crystal  case  method  result  measured
double perovskite Ba2O6ScTa  -  DSH  calculated band gap Eg 5.89 eV  band gap = 4.66 eV (powder, diffuse reflectance)
brookite (O2Ti)  sheared by +2.25% between the [100] and [001] axes  r²SCAN0  calculated smallest direct gap 4.965 eV; E(ε) − E(0) 2.006 meV per atom; shear stress τ 2.716 GPa  unstrained O2Ti (brookite, Pbca): band gap = 3.2 eV